First-principles data

Q: What does DFT-LDA give for monoclinic Ta2VMn (No. 10) (+2% equibiaxial strain in (001))?
A: The volume is 14.6 Å³/atom.

Q: What does MACE-MPA-0+D3(BJ) (machine-learned potential) give for GeHfO4 (P312) (remark: doubtful: it relaxed to a cell whose proportions differ from the given one's by over 8%)?
A: The volume is 22.9 Å³/atom.
Experimentally, GeHfO4 (I41/a) has a volume of 10.34 Å³/atom (diffraction).

Q: What does DFT (PBEsol) give for rutile-type WO2 (at 2.5 GPa)?
A: The volume is 10.9 Å³/atom.
Experiment gives WO2 (P21/c) at ambient pressure a volume of 11.09 Å³/atom (diffraction).

Task: estimate the r2SCAN+D3(BJ) result for zinc blende AlN.
Answer: volume 10.4 Å³/atom
In experiments on AlN (P63mc), the volume is 10.43 Å³/atom (diffraction).

Task: estimate the PET-OMat-S (machine-learned potential) result for Sr2FeOsO6 (Fm-3m) (-1.5% biaxial strain in the (111) plane).
Answer: volume 12.3 Å³/atom

Task: estimate the bond-order (force field) result for hexagonal ZnTe (No. 186).
Answer: volume 27.4 Å³/atom
Experimentally, ZnTe (F-43m) has a volume of 28.08 Å³/atom (diffraction).

Task: estimate the DFT (PBEsol) result for cubic TiGe2TaO6 (No. 225) (at 16 GPa).
Answer: volume 11.2 Å³/atom

Task: estimate the PET-OMat-S (machine-learned potential) result for Pd2GeSi (P21/m) (+2.25% uniaxial strain along [010]).
Answer: volume 16.0 Å³/atom